NiPdPtFe in #119; EAM (force field); bulk modulus: 196 GPa
Cu5Ag in #10; r²SCAN; bulk modulus: 148 GPa
In2La4O in #139; GGA-PBEsol; bulk modulus: 57 GPa
AlCu2Eu in #166; SevenNet-l3i5 (machine-learned potential); bulk modulus: 60 GPa
Sn2SrBa2O7 in #139; SevenNet-l3i5 (machine-learned potential); bulk modulus: 111 GPa
MgCa2S3 in #164; GGA-PBEsol; bulk modulus: 67 GPa
SnMgCl6 in #149; PET-MAD-S 1.6 (machine-learned potential); bulk modulus: 38 GPa
Zn3Ga2RuLu3 in #189; GGA-PBEsol; bulk modulus: 93 GPa
Al3Pd2U in #191; r²SCAN (remark: not the ground state); bulk modulus: 125 GPa; vs expt.: bulk modulus 159 GPa (powder, 295 K, synchrotron XRD in diamond anvil cell)
Rb2Sb2SSe3 in #1; GGA-PBEsol; bulk modulus: 14 GPa
Al5Ir2Nb in #139; HSE06; bulk modulus: 169 GPa
Ga2AgMg6 in #189, at the lattice parameters of Mg6CuGa2; SevenNet-l3i5 (machine-learned potential); bulk modulus: 53 GPa
BaZnGe2O6 in R-3, on the lattice of SrZnGe2O6; HSE06; bulk modulus: 151 GPa
Y4Ir7Ge6 in Im-3m; GGA-PBEsol; bulk modulus: 175 GPa
AlCu6Ni in #123; EAM (force field); bulk modulus: 94 GPa
AlNi4 in #87; PET-OMat-S (machine-learned potential); bulk modulus: 187 GPa
Li2GeO3 in #44; MACE-MPA-0 (machine-learned potential); bulk modulus: 74 GPa
GaRhZr in #62; SevenNet-l3i5 (machine-learned potential); bulk modulus: 131 GPa
Ga4Mn2Sc in #139; r²SCAN; bulk modulus: 74 GPa
CdMg3Ba4 in #123; GGA-PBEsol; bulk modulus: 19 GPa
InLiGe in #216, at the lattice parameters of LiInSn; MACE-MPA-0 (machine-learned potential); bulk modulus: 15 GPa
NiPbBr6 in R-3; optB88-vdW; bulk modulus: 31 GPa
NpTe in Fm-3m; LDA; bulk modulus: 74 GPa; vs expt.: bulk modulus 62 GPa
Mo2Ti2Nb3 in #166; GGA-PBEsol; bulk modulus: 181 GPa